Relaxed structures from a DFT study of Pb on Be's site in BeO (P63mc)

They can include metastable forms and reference structures, such as a clean host or a free molecule. Learned potentials proposed many of the starting structures, and made any amorphous part.

A periodic cell (Be111O112Pb, charge -1, atomic moments summing to 0.6 μB), relaxed in r2SCAN:
224
Lattice="-1.3454 11.6517 -4.3705 -9.4179 6.991 4.3705 9.4179 -2.3303 8.741" pbc="T T T"
O -1.346 8.552 -2.721
O -2.698 10.89 -2.717
O 0.015 10.873 -2.712
O -4.064 13.194 -2.677
Be -1.341 10.114 -2.186
Be -2.769 12.406 -2.009
O 0.053 3.628 -0.76
O -1.394 5.527 -0.524
O -2.699 7.795 -0.533
O 0.001 7.795 -0.53
O -4.048 10.084 -0.532
O -1.347 10.112 -0.523
O 1.361 10.086 -0.526
O -5.406 12.422 -0.521
O -6.706 14.734 -0.533
O -2.801 12.366 -0.397
Be -1.356 3.937 -0.019
Be -2.712 6.25 0.008
Be -0.002 6.246 -0.003
Be -4.043 8.546 0.001
Be -1.346 8.559 0.002
Be 1.358 8.55 0.005
Be -5.38 10.875 0
Be 0.021 10.85 0.045
Be -6.73 13.198 0.003
Be -8.049 15.489 0.008
Be -2.711 10.844 0.054
Be -4.076 13.204 0.055
Pb -0.079 1.612 0.152
O -4.024 8.549 1.649
O -6.676 8.577 1.578
O -8.02 10.911 1.58
O -1.345 13.204 1.641
O -4.033 3.886 1.653
O -1.345 3.921 1.692
O 1.329 3.889 1.658
O -5.382 6.214 1.655
O -2.699 6.233 1.661
O 0.003 6.227 1.657
O 2.703 6.225 1.665
O -1.339 8.546 1.656
O 1.354 8.546 1.658
O 4.043 8.551 1.66
O -5.363 10.886 1.651
O -2.687 10.854 1.688
O 0 10.856 1.684
O 2.682 10.88 1.652
O -9.42 13.209 1.656
O -6.717 13.22 1.652
O -4.051 13.219 1.687
O -8.066 15.523 1.662
O -5.383 15.544 1.652
Be -2.685 3.108 2.196
Be 2.678 3.094 2.185
Be -4.033 5.439 2.189
Be 4.034 5.425 2.188
Be -1.353 5.464 2.198
Be 1.349 5.452 2.191
Be -5.367 7.771 2.191
Be -2.686 7.778 2.192
Be 0.007 7.775 2.188
Be 2.697 7.775 2.196
Be -6.715 10.104 2.156
Be -4.034 10.096 2.2
Be -1.342 10.092 2.207
Be 1.347 10.099 2.2
Be 4.027 10.109 2.198
Be -5.382 12.433 2.2
Be -2.68 12.434 2.173
Be -0.008 12.434 2.172
Be -8.057 12.453 2.187
Be -9.417 14.766 2.19
Be -6.718 14.766 2.195
Be -4.046 14.767 2.202
Be -8.064 17.082 2.189
Be 1.389 0.753 2.311
O -0.02 1.569 2.38
Be -0.017 3.193 2.367
O -7.618 7.496 3.577
O 6.324 9.795 3.609
O 4.061 0.777 3.841
O 2.679 3.097 3.848
O 5.381 3.107 3.834
O -6.662 5.329 3.842
O -4.012 5.429 3.838
O 4.019 5.403 3.838
O 1.354 5.458 3.844
O 5.318 7.651 3.836
O -5.263 7.769 3.843
O -2.658 7.78 3.842
O 0.008 7.775 3.84
O 2.68 7.767 3.841
O -6.722 10.103 3.817
O -4.028 10.106 3.846
O 1.326 10.1 3.845
O 3.95 10.106 3.845
O -5.373 12.431 3.846
O -2.687 12.429 3.835
O -0.001 12.429 3.835
O -8.007 12.551 3.843
O -6.701 14.79 3.846
O -4.044 14.759 3.837
O -2.681 3.105 3.858
O -1.348 5.469 3.853
O -1.345 10.099 3.852
O 1.447 0.717 3.953
O 0 3.237 3.978
Be 0.001 1.552 4.247
Be -7.988 6.163 4.332
Be 6.649 8.442 4.332
Be -6.656 8.495 4.333
Be -8.025 11.003 4.336
Be -2.684 15.515 4.335
Be 4.042 -0.774 4.374
Be 2.723 1.545 4.414
Be 5.388 1.557 4.367
Be -4.028 3.88 4.373
Be -1.364 3.926 4.427
Be 1.365 3.92 4.424
Be 4.027 3.867 4.37
Be -5.357 6.201 4.361
Be -2.684 6.229 4.376
Be 0.004 6.225 4.377
Be 2.693 6.217 4.37
Be 5.36 6.159 4.374
Be -1.329 8.549 4.377
Be 4.024 8.542 4.361
Be -3.991 8.553 4.38
Be 1.344 8.55 4.373
Be -5.381 10.871 4.369
Be -2.689 10.882 4.37
Be -0.006 10.881 4.37
Be 2.662 10.881 4.379
Be 5.354 10.865 4.353
Be -4.029 13.201 4.369
Be -1.343 13.202 4.359
Be 1.343 13.205 4.369
Be -6.689 13.254 4.384
Be -5.368 15.554 4.379
O -2.688 15.476 5.948
O 6.693 -0.752 5.967
O 2.705 1.563 6.05
O 5.371 1.567 6.012
O 4.039 3.884 6.019
O 6.721 3.896 6.018
O -5.375 6.214 6.02
O -2.688 6.224 6.026
O 0.005 6.219 6.027
O 2.695 6.217 6.02
O 5.379 6.206 6.024
O -6.716 8.532 6.031
O -1.335 8.548 6.025
O 1.346 8.547 6.021
O 4.037 8.546 6.015
O -4.022 8.551 6.028
O -5.392 10.866 6.021
O -2.694 10.871 6.02
O -0.003 10.875 6.019
O 2.677 10.876 6.027
O -4.04 13.184 6.016
O -1.344 13.184 6.015
O 1.35 13.189 6.017
O -1.364 3.904 6.058
O 1.368 3.901 6.055
Be 6.718 0.79 6.529
Be 0.002 3.096 6.531
Be 2.698 7.772 6.541
Be -1.341 14.745 6.523
Be 4.038 0.781 6.567
Be 2.703 3.109 6.57
Be 5.38 3.114 6.557
Be 8.062 3.123 6.566
Be -4.034 5.442 6.553
Be -1.342 5.45 6.571
Be 1.349 5.447 6.57
Be 4.038 5.433 6.553
Be 6.726 5.445 6.559
Be -5.369 7.768 6.558
Be -2.685 7.776 6.552
Be 0.006 7.769 6.56
Be 5.376 7.763 6.556
Be -4.039 10.098 6.556
Be -1.346 10.103 6.551
Be 1.339 10.104 6.553
Be 4.016 10.097 6.566
Be -2.69 12.421 6.553
Be 0.003 12.424 6.555
Be 2.696 12.424 6.558
Be -4.04 14.735 6.552
O 4.026 0.782 8.213
O 6.688 0.809 8.168
O 0.001 3.094 8.174
O 2.701 3.105 8.204
O 5.37 3.122 8.209
O -4.031 5.444 8.198
O -1.339 5.446 8.216
O 1.346 5.445 8.213
O 4.04 5.431 8.193
O -2.688 7.778 8.187
O 0.005 7.771 8.208
O 2.701 7.776 8.174
O -1.347 10.105 8.194
O 1.339 10.107 8.194
O -2.689 12.415 8.206
O 0.002 12.414 8.209
O -1.342 14.747 8.186
Be 5.372 1.564 8.735
Be 1.343 3.864 8.706
Be 4.032 3.887 8.745
Be -2.699 6.23 8.72
Be 2.709 6.228 8.71
Be -1.354 8.556 8.717
Be 1.367 8.557 8.708
Be -2.69 10.873 8.74
Be -0.004 10.87 8.742
Be -1.34 13.201 8.735
Be 0.004 6.219 8.762
O 1.345 3.825 10.316
O -1.377 8.575 10.335
O 0.004 6.219 10.436
Be -1.424 5.373 10.836
Be 1.443 5.38 10.837
Be 0.017 7.878 10.837
Be 2.696 3.091 10.929

A periodic cell (Be111O112Pb, charge +1, atomic moments summing to 0.9 μB), relaxed in r2SCAN with forces of up to 0.14 eV/Å left:
224
Lattice="-1.3454 11.6517 -4.3705 -9.4179 6.991 4.3705 9.4179 -2.3303 8.741" pbc="T T T"
O -1.345 8.557 -2.722
O -2.695 10.888 -2.721
O 0.007 10.888 -2.721
O -4.025 13.196 -2.721
Be -1.344 10.102 -2.176
Be -2.756 12.39 -2.037
O 0.002 3.522 -0.681
O -1.384 5.528 -0.538
O -2.697 7.797 -0.535
O 0.002 7.796 -0.533
O -4.039 10.1 -0.532
O -1.346 10.112 -0.527
O 1.349 10.101 -0.531
O -5.38 12.425 -0.531
O -6.705 14.738 -0.535
O -2.73 12.404 -0.439
Pb 0.002 1.555 0.013
Be -1.398 4.024 -0.005
Be -2.713 6.262 0.005
Be 0.001 6.262 -0.001
Be -4.036 8.554 0
Be -1.345 8.559 0.006
Be 1.354 8.555 0.005
Be -5.377 10.877 0.004
Be -2.698 10.856 0.046
Be 0.008 10.856 0.046
Be -6.719 13.199 0
Be -4.054 13.207 0.046
Be -1.344 13.204 0.039
Be -8.044 15.491 0.004
Be -5.369 15.528 0.003
Be -9.325 17.75 -0.007
O -4.02 8.548 1.65
O -6.686 8.558 1.612
O -8.041 10.903 1.61
O -6.717 13.217 1.649
O -4.023 3.878 1.651
O -1.328 3.884 1.652
O 1.333 3.883 1.652
O -5.372 6.211 1.654
O -2.688 6.221 1.657
O 0.003 6.219 1.652
O 2.694 6.217 1.66
O -1.338 8.546 1.656
O 1.348 8.545 1.656
O 4.035 8.546 1.656
O -5.373 10.88 1.656
O -2.689 10.865 1.68
O -0.004 10.864 1.679
O 2.676 10.879 1.65
O -9.417 13.214 1.652
O -4.042 13.211 1.679
O -1.344 13.204 1.675
O -8.066 15.533 1.655
O -5.378 15.54 1.651
O 0.002 1.554 2.106
Be -2.685 3.107 2.196
Be 2.689 3.103 2.197
Be -4.024 5.435 2.189
Be 4.031 5.426 2.19
Be -1.344 5.458 2.196
Be 1.349 5.456 2.198
Be -5.342 7.765 2.176
Be -2.678 7.774 2.192
Be 0.004 7.774 2.192
Be 2.687 7.769 2.192
Be -6.714 10.106 2.163
Be -4.032 10.097 2.197
Be -1.345 10.092 2.209
Be 1.338 10.095 2.199
Be 4.002 10.099 2.176
Be -5.381 12.432 2.196
Be -2.691 12.427 2.202
Be 0.003 12.426 2.202
Be -8.056 12.463 2.175
Be -9.415 14.77 2.188
Be -6.716 14.766 2.19
Be -4.042 14.762 2.201
Be -8.056 17.08 2.194
Be 1.414 0.737 2.333
Be 0.002 3.184 2.335
O -7.713 7.562 3.69
O 6.373 9.892 3.689
O 4.043 0.78 3.84
O -2.676 3.1 3.845
O 2.681 3.097 3.846
O 5.379 3.106 3.838
O -6.668 5.359 3.834
O -4.01 5.425 3.837
O -1.34 5.441 3.843
O 1.346 5.438 3.845
O 4.02 5.411 3.839
O 5.328 7.689 3.832
O -5.284 7.758 3.834
O -2.661 7.768 3.842
O 0.003 7.764 3.842
O 2.673 7.757 3.841
O -6.742 10.089 3.833
O -4.035 10.098 3.845
O 1.321 10.094 3.846
O 3.944 10.091 3.833
O -5.382 12.427 3.845
O -2.69 12.427 3.848
O 0.001 12.427 3.848
O -8.032 12.519 3.835
O -6.712 14.784 3.84
O -4.042 14.757 3.842
O 1.388 0.752 3.932
O 0.003 3.155 3.935
O -1.35 10.095 3.852
Be -2.691 15.517 4.348
Be 4.035 -0.772 4.374
Be 2.713 1.554 4.417
Be 5.384 1.558 4.37
Be -1.355 3.903 4.418
Be 1.361 3.901 4.419
Be 4.03 3.871 4.375
Be -5.34 6.192 4.367
Be -2.677 6.217 4.377
Be 0.003 6.216 4.382
Be 2.687 6.208 4.377
Be 5.358 6.17 4.373
Be 6.638 8.428 4.364
Be -6.579 8.523 4.365
Be -3.984 8.547 4.377
Be -1.331 8.544 4.381
Be 1.336 8.542 4.377
Be 4.002 8.524 4.367
Be -5.371 10.878 4.375
Be -2.69 10.876 4.379
Be -0.011 10.874 4.379
Be 2.643 10.874 4.378
Be 5.239 10.856 4.364
Be -8.016 11.014 4.365
Be -6.699 13.249 4.379
Be -4.034 13.2 4.373
Be -1.344 13.2 4.373
Be 1.348 13.201 4.372
Be -5.376 15.549 4.373
O 6.692 -0.761 5.983
O 2.7 1.558 6.049
O 5.379 1.56 6.025
O 4.037 3.882 6.024
O 6.719 3.9 6.016
O -5.376 6.214 6.019
O -2.686 6.218 6.028
O 0.003 6.215 6.035
O 2.692 6.213 6.028
O 5.378 6.213 6.022
O -6.734 8.532 6.021
O -4.03 8.547 6.025
O -1.338 8.545 6.031
O 1.345 8.544 6.028
O 4.037 8.544 6.016
O -5.393 10.864 6.022
O -2.695 10.872 6.027
O -0.001 10.874 6.026
O 2.69 10.871 6.025
O -4.044 13.187 6.02
O -1.343 13.196 6.027
O 1.357 13.19 6.019
O -2.697 15.497 5.984
O -1.352 3.893 6.052
O 1.358 3.892 6.053
Be 6.719 0.787 6.533
Be 8.058 3.143 6.544
Be 2.691 7.768 6.55
Be -4.055 14.728 6.545
Be -1.343 14.744 6.533
Be 4.037 0.778 6.566
Be 0.002 3.107 6.564
Be 2.701 3.108 6.572
Be 5.38 3.114 6.556
Be -4.03 5.437 6.554
Be -1.343 5.445 6.569
Be 1.349 5.443 6.569
Be 4.038 5.432 6.556
Be 6.723 5.448 6.556
Be -5.361 7.762 6.564
Be -2.686 7.772 6.553
Be 0.003 7.768 6.561
Be 5.368 7.758 6.562
Be -4.036 10.097 6.56
Be -1.346 10.101 6.554
Be 1.341 10.1 6.556
Be 4.023 10.09 6.564
Be -2.692 12.422 6.556
Be 0.005 12.422 6.556
Be 2.699 12.419 6.558
O 4.04 0.776 8.214
O 6.746 0.771 8.203
O 0.002 3.101 8.203
O 2.701 3.104 8.212
O 5.384 3.112 8.21
O -4.038 5.444 8.2
O -1.341 5.444 8.226
O 1.346 5.443 8.227
O 4.044 5.435 8.202
O -2.693 7.776 8.194
O 0.003 7.767 8.222
O 2.701 7.773 8.192
O -1.346 10.107 8.201
O 1.346 10.105 8.201
O -2.691 12.426 8.208
O 0.003 12.427 8.21
O -1.343 14.776 8.203
Be 5.375 1.562 8.742
Be 1.35 3.865 8.719
Be 4.039 3.884 8.741
Be -2.707 6.228 8.716
Be 0.003 6.217 8.742
Be 2.713 6.224 8.716
Be -1.359 8.56 8.714
Be 1.365 8.558 8.713
Be -2.694 10.876 8.737
Be -0.001 10.875 8.737
Be -1.345 13.193 8.739
O 1.356 3.845 10.355
O -1.372 8.574 10.352
O 0.002 6.216 10.464
Be -1.443 5.382 10.815
Be 1.447 5.381 10.816
Be 0.002 7.884 10.815
Be 2.715 3.077 10.916

A periodic cell (Be51O52Pb, charge -4), relaxed in r2SCAN with forces of up to 0.32 eV/Å left:
104
Lattice="6.7271 6.991 0 -2.6908 9.3213 0 4.0363 2.3303 8.741" pbc="T T T"
Be 5.509 10.602 0.049
Be -0.393 10.934 0.047
Pb -0.055 1.543 0.577
O 3.997 3.814 1.643
O 1.397 4.006 1.639
O 5.259 6.047 1.647
O 0.013 6.188 1.649
O 2.699 6.234 1.638
O 1.319 8.517 1.644
O 2.741 10.874 1.648
O 4.005 13.215 1.641
O -1.286 8.436 1.692
O 3.892 8.535 1.661
O 0.119 10.84 1.666
O 5.371 10.967 1.745
Be 5.208 7.629 2.083
Be 1.402 10.074 2.131
Be 4.026 14.773 2.143
Be 2.625 3.05 2.198
Be 3.97 5.345 2.175
Be 1.372 5.48 2.153
Be 0.015 7.715 2.184
Be 2.638 7.77 2.173
Be 4.077 10.092 2.177
Be 2.678 12.415 2.159
Be 5.355 12.477 2.18
Be -1.21 10.065 2.282
Be 6.791 10.33 2.376
O 7.319 8.946 2.661
O 4.02 5.412 3.826
O 1.372 5.474 3.806
O 0.052 7.697 3.847
O 2.704 7.778 3.821
O 5.356 7.759 3.755
O 1.402 10.058 3.795
O 4.055 10.1 3.83
O 2.678 12.419 3.817
O 5.341 12.511 3.835
O 4.038 14.767 3.787
O 2.68 3.09 3.863
O 6.656 10.418 4.037
O 5.576 16.876 3.979
Be 6.814 8.592 4.093
Be 2.683 6.237 4.329
Be 5.411 6.237 4.3
Be 2.7 10.833 4.324
Be 4.021 13.248 4.328
Be 4.023 3.867 4.377
Be 1.34 3.953 4.411
Be 1.363 8.52 4.372
Be 4.065 8.545 4.361
Be 0.05 10.803 4.373
Be 5.315 10.979 4.448
Be 6.737 13.18 4.377
Be 5.433 15.437 4.407
O 2.643 6.234 5.91
O 5.458 6.241 5.889
O 2.675 10.799 5.915
O 4.062 13.24 5.92
O 4.05 3.883 6.019
O 1.345 8.519 6.009
O 4.052 8.53 6.002
O 6.762 8.562 5.977
O 8.078 10.916 6.002
O 6.728 13.189 6.011
O 5.406 15.478 6.038
O 6.768 17.818 5.973
O 5.318 10.9 6.069
Be 4.055 5.532 6.435
Be 2.659 3.067 6.498
Be 5.42 7.776 6.535
Be 8.073 7.752 6.514
Be 1.357 10.075 6.536
Be 6.719 10.099 6.532
Be 2.761 12.375 6.451
Be 8.089 12.438 6.546
Be 4.036 14.744 6.517
Be 2.72 7.735 6.607
Be 4.016 10.094 6.599
Be 5.354 12.432 6.632
Be 6.74 14.729 6.568
O 4.045 6.043 7.825
O 3.166 12.108 7.854
O 9.062 9.845 7.962
O 6.715 5.427 8.142
O 8.041 7.665 8.18
O 5.465 7.839 8.18
O 2.634 7.875 8.207
O 4.068 9.995 8.222
O 6.69 10.097 8.184
O 5.532 12.395 8.201
O 8.1 12.435 8.166
O 6.732 14.746 8.205
O 8.056 17.09 8.174
Be 5.339 6.193 8.674
Be 4.042 8.495 8.707
Be 9.379 8.504 8.698
Be 6.748 8.558 8.698
Be 2.707 10.899 8.723
Be 5.372 10.878 8.698
Be 8.089 10.863 8.699
Be 6.764 13.181 8.724
Be 5.345 15.47 8.714
Be 8.072 15.55 8.725

A periodic cell (Be51O52Pb, charge -3, atomic moments summing to 0.6 μB), relaxed in r2SCAN with forces of up to 0.31 eV/Å left:
104
Lattice="6.7271 6.991 0 -2.6908 9.3213 0 4.0363 2.3303 8.741" pbc="T T T"
Be 1.467 4.095 0.032
Be 5.285 11.061 0.042
O 0.008 6.182 1.642
O -1.346 8.527 1.631
O 1.34 8.529 1.645
O 0.01 10.848 1.64
O 2.691 10.868 1.639
O 4.007 13.243 1.65
O 1.38 3.932 1.685
O 4.033 3.872 1.655
O 2.731 6.244 1.667
O 5.376 6.23 1.652
O 4.028 8.552 1.671
O 5.339 10.934 1.703
Be 2.671 3.078 2.164
Be 4.045 5.433 2.2
Be 1.37 5.466 2.196
Be -0.006 7.746 2.154
Be 2.7 7.783 2.191
Be -1.355 10.094 2.211
Be 1.342 10.084 2.159
Be 4.045 10.094 2.191
Be 2.697 12.416 2.162
Be 5.371 12.461 2.194
Be 4.025 14.79 2.182
Be 5.358 7.777 2.268
Be 6.715 10.148 2.273
O 6.71 8.562 2.419
O 2.641 3.052 3.772
O 4.024 5.38 3.845
O 1.37 5.472 3.836
O -0.002 7.733 3.816
O 2.671 7.77 3.84
O 1.372 10.072 3.792
O 4.066 10.071 3.835
O 2.735 12.382 3.76
O 5.375 12.462 3.835
O 4.016 14.764 3.826
O 5.25 7.681 3.939
O 6.722 10.263 3.927
O 5.489 16.979 3.892
Be 6.735 8.538 4.115
Be 4.029 3.771 4.314
Be 2.708 10.827 4.34
Be 4.028 13.212 4.343
Be 1.36 3.917 4.374
Be 2.71 6.212 4.391
Be 5.341 6.179 4.426
Be 1.326 8.529 4.352
Be 4.014 8.521 4.425
Be 0.014 10.82 4.362
Be 5.373 10.908 4.407
Be 6.735 13.199 4.377
Be 5.384 15.498 4.392
O 4.051 3.458 5.781
O 2.72 10.714 5.937
O 5.407 6.244 6.038
O 2.68 6.277 6.009
O 1.296 8.526 5.981
O 6.771 8.576 5.969
O 5.366 10.88 6.044
O 8.093 10.912 5.98
O 4.045 13.202 5.954
O 6.726 13.197 6.013
O 5.352 15.479 6.024
O 6.707 17.742 5.958
O 4.04 8.518 6.061
Be 2.721 12.312 6.444
Be 2.681 3.023 6.454
Be 8.061 7.736 6.526
Be 5.471 7.818 6.547
Be 1.331 10.079 6.516
Be 6.762 10.112 6.534
Be 2.635 7.809 6.58
Be 4.045 10.056 6.588
Be 5.371 12.427 6.567
Be 8.125 12.431 6.564
Be 3.982 14.72 6.57
Be 6.698 14.742 6.554
Be 4.035 5.729 6.791
O 9.065 9.801 7.986
O 3.092 12.064 7.951
O 6.739 5.44 8.21
O 8.083 7.673 8.21
O 2.462 7.946 8.183
O 5.645 7.938 8.176
O 4.093 9.954 8.22
O 6.73 10.185 8.201
O 5.433 12.44 8.208
O 8.041 12.508 8.195
O 6.68 14.764 8.207
O 8.043 17.126 8.18
O 4.05 6.507 8.259
Pb 4.045 4.202 8.558
Be 4.071 8.371 8.668
Be 9.381 8.503 8.708
Be 6.858 8.65 8.726
Be 2.754 10.77 8.694
Be 5.38 10.851 8.714
Be 8.138 10.904 8.708
Be 3.994 13.145 8.701
Be 6.714 13.213 8.728
Be 5.361 15.507 8.736
Be 7.967 15.622 8.738

A periodic cell (Be51O52Pb, charge +2), relaxed in HSE06:
104
Lattice="6.7271 6.991 0 -2.6908 9.3213 0 4.0363 2.3303 8.741" pbc="T T T"
Be 1.426 4.005 0.013
Be 5.294 6.084 0.014
Be 2.686 6.227 0.001
Be -1.281 8.412 0.01
Be 3.889 8.556 0.01
Be 0.154 10.863 0.013
Be 2.723 10.885 0.004
Be 5.311 11.014 0.011
Be 1.336 13.171 0.006
Be 4.011 13.229 0.004
O 1.337 3.877 1.648
O -0.001 6.214 1.644
O 5.37 6.223 1.65
O 1.342 8.545 1.644
O 4.044 8.543 1.641
O -1.348 8.555 1.641
O -0.008 10.864 1.649
O 5.394 10.877 1.642
O 4.026 3.872 1.657
O 2.693 6.216 1.651
O 2.704 10.875 1.651
O 4.028 13.216 1.651
O 6.725 8.544 1.943
Be 2.692 3.103 2.201
Be 4.017 5.423 2.195
Be 1.344 5.457 2.188
Be 0.012 7.757 2.193
Be 2.674 7.767 2.191
Be 1.366 10.087 2.188
Be 4.039 10.103 2.196
Be 2.69 12.428 2.189
Be 5.38 12.45 2.19
Be 4.033 14.758 2.193
Be 5.295 7.724 2.3
Be -1.267 10.045 2.302
Be 6.723 10.194 2.301
O 1.344 5.442 3.821
O -0.002 7.765 3.83
O 2.687 7.776 3.825
O 1.347 10.094 3.82
O 4.043 10.094 3.828
O 2.686 12.43 3.849
O 5.383 12.43 3.824
O 4.039 14.764 3.824
O 2.69 3.105 3.855
O 4.035 5.428 3.851
O 8.089 7.75 3.885
O 5.36 7.758 3.883
O 6.723 10.122 3.884
Be 4.036 3.88 4.339
Be 2.674 6.231 4.344
Be 2.692 10.854 4.341
Be 4.053 13.213 4.342
Be 1.338 3.908 4.371
Be 5.395 6.208 4.37
Be 1.338 8.543 4.364
Be 4.019 8.549 4.388
Be 6.727 8.547 4.397
Be 0.013 10.856 4.372
Be 5.366 10.889 4.388
Be 6.727 13.208 4.363
Be 5.388 15.514 4.391
O 2.673 6.24 5.986
O 5.406 6.224 6
O 4.034 8.539 6.024
O 9.412 8.52 6.002
O 1.335 8.552 6.014
O 6.733 8.552 6.028
O 2.691 10.845 5.985
O 5.367 10.882 6.024
O 8.052 10.894 6.001
O 4.064 13.21 5.986
O 6.737 13.209 6.014
O 5.379 15.518 6.028
O 4.035 3.884 6.127
Be 2.597 3.055 6.43
Be 4.034 5.547 6.423
Be 2.785 12.371 6.415
Be 8.057 7.739 6.546
Be 2.673 7.797 6.54
Be 5.392 7.787 6.544
Be 1.341 10.09 6.533
Be 4.043 10.079 6.542
Be 6.701 10.104 6.543
Be 5.411 12.43 6.54
Be 8.071 12.444 6.532
Be 4.044 14.75 6.538
Be 6.728 14.756 6.551
O 4.036 5.774 8.104
O 9.126 9.931 8.109
O 2.982 12.257 8.1
O 6.698 5.4 8.211
O 8.029 7.703 8.206
O 2.655 7.836 8.201
O 5.406 7.809 8.201
O 4.06 10.055 8.197
O 6.677 10.099 8.199
O 5.458 12.424 8.203
O 8.114 12.424 8.206
O 6.727 14.759 8.211
O 8.057 17.129 8.208
Pb 4.041 3.885 8.687
Be 4.047 8.543 8.739
Be 5.371 10.864 8.739

A periodic cell (Be51O52Pb, charge +1, net moment 1 μB), relaxed in HSE06 with forces of up to 0.11 eV/Å left:
104
Lattice="6.7271 6.991 0 -2.6908 9.3213 0 4.0363 2.3303 8.741" pbc="T T T"
Pb 0.009 1.552 0.013
Be 2.732 10.882 0.001
Be 1.329 13.165 0.002
Be 4.009 13.237 0.001
O 1.333 3.877 1.649
O -0.002 6.213 1.643
O 2.694 6.216 1.65
O 5.368 6.225 1.65
O 1.341 8.545 1.643
O 4.045 8.541 1.643
O -1.345 8.558 1.641
O -0.009 10.86 1.649
O 2.706 10.876 1.65
O 5.396 10.879 1.644
O 4.026 13.219 1.649
O 4.025 3.869 1.654
O 6.724 8.545 2.094
Be 2.686 3.099 2.193
Be 4.022 5.423 2.19
Be 1.344 5.45 2.181
Be 0.007 7.761 2.187
Be 2.68 7.769 2.184
Be 1.361 10.09 2.181
Be 4.046 10.099 2.188
Be 2.689 12.429 2.187
Be 5.379 12.445 2.184
Be 4.033 14.766 2.183
Be 5.313 7.735 2.318
Be -1.286 10.057 2.32
Be 6.723 10.173 2.32
O 2.686 3.102 3.847
O 1.345 5.445 3.816
O 4.032 5.426 3.843
O -0.001 7.762 3.828
O 2.684 7.777 3.822
O 1.35 10.093 3.815
O 4.046 10.093 3.828
O 2.687 12.428 3.84
O 5.381 12.433 3.822
O 4.039 14.767 3.82
O 5.339 7.748 3.911
O 8.106 7.738 3.912
O 6.721 10.145 3.913
Be 2.677 6.229 4.341
Be 2.694 10.856 4.339
Be 4.049 13.215 4.338
Be 1.342 3.912 4.377
Be 4.033 3.878 4.363
Be 5.388 6.202 4.376
Be 1.338 8.544 4.36
Be 4.015 8.546 4.395
Be 6.726 8.547 4.388
Be 0.018 10.857 4.377
Be 5.364 10.895 4.394
Be 6.729 13.206 4.36
Be 5.389 15.511 4.396
O 2.668 6.243 5.974
O 5.412 6.222 5.996
O 4.03 8.54 6.029
O 9.418 8.517 5.996
O 1.333 8.551 6.01
O 6.734 8.554 6.029
O 2.691 10.838 5.973
O 5.362 10.885 6.029
O 8.052 10.901 5.998
O 4.068 13.213 5.972
O 6.737 13.209 6.01
O 5.381 15.514 6.031
O 4.036 3.883 6.081
Be 4.033 5.543 6.448
Be 2.784 12.372 6.436
Be 2.602 3.057 6.457
Be 8.06 7.741 6.546
Be 2.672 7.794 6.544
Be 5.393 7.783 6.545
Be 1.341 10.094 6.533
Be 4.038 10.081 6.55
Be 6.705 10.107 6.545
Be 5.408 12.433 6.544
Be 8.076 12.443 6.533
Be 4.041 14.746 6.54
Be 6.728 14.756 6.553
O 4.033 5.834 8.06
O 9.075 9.901 8.068
O 3.04 12.224 8.05
O 6.701 5.4 8.206
O 8.026 7.69 8.205
O 2.645 7.846 8.201
O 5.416 7.818 8.202
O 4.063 10.041 8.201
O 6.665 10.104 8.2
O 5.473 12.429 8.204
O 8.114 12.428 8.201
O 6.727 14.758 8.21
O 8.057 17.126 8.202
Be 5.435 6.325 8.733
Be 9.326 8.442 8.735
Be 4.047 8.538 8.736
Be 6.726 8.559 8.738
Be 2.76 10.77 8.731
Be 5.369 10.867 8.735
Be 7.948 10.869 8.732
Be 4.17 13.176 8.734
Be 9.372 13.336 8.733
